{"formula": "spinel MnCr2S4", "sg": "Fd-3m", "xc": "r2SCANh", "magnetic moment per atom [μ_B/atom]": 1.57, "experimental value": "saturation moment per atom = 0.1857 μB (powder, 4.2 K, magnetisation)"}
{"formula": "cerium telluride CeTe3", "sg": "Cmcm", "xc": "HSE06+D3", "volume [Å^3/atom]": 29.2, "experimental value": "CeTe3 (Ama2): volume = 31.13 Å³/atom (diffraction)"}
{"formula": "Cu3Mg(OH)6Cl2", "sg": "P-3m1", "xc": "SCAN", "theoretical minimum direct band gap [eV]": 1.89}
{"formula": "kyawthuite (BiSbO4)", "sg": "C2/c", "xc": "BLYP", "total (electronic + ionic) dielectric constant": 20.1, "experimental value": "static permittivity = 19.3 (powder, microwave dielectric measurement)"}
{"formula": "olivine LiNiPO4", "xc": "PBE0", "spin moment at the Ni site [μB]": 1.74, "experimental value": "ordered moment = 2.2 μB (olivine, for Ni)"}
{"formula": "cadmium antimonide CdSb", "sg": "Pbca", "xc": "revPBE+D3", "E_form [eV atom⁻¹]": 0.03, "experimental value": "formation enthalpy = -15.1 kJ/mol (298 K)"}
{"formula": "scheelite-type SrMoO4", "sg": "I41/a", "xc": "PBE+U", "remark": "of the electrons alone, at long wavelengths", "RI": 1.89, "Δn": 0.00113, "experimental value": "refractive index = 1.91 (at 589 nm)"}
{"formula": "rhombohedral CrBr3", "xc": "SCAN", "remark": "without LO-TO splitting", "top zone-centre optical mode [cm⁻¹]": 306, "experimental value": "highest zone-centre phonon = 278 cm⁻¹ (rhombohedral BiI3 type, single crystal, Raman spectroscopy)"}